First-principles data

At the Tersoff (force field) level, zinc-blende SiGe (space group F-43m) (+2.4% biaxial strain in the (110) plane) (remark: without LO-TO splitting) shows a maximum zone-center phonon frequency (no LO-TO splitting) of 437 cm^-1. Experiment gives Si0.5Ge0.5 (diamond-type random alloy, Fd-3m) a highest zone-centre phonon of 490 cm⁻¹ (film, 300 K, Raman scattering).
According to rev-vdW-DF2, ScGe2SbTe5 (space group P3m1) (+0.75% (0001) biaxial strain) has a calculated Eg^dir of 0.420 eV.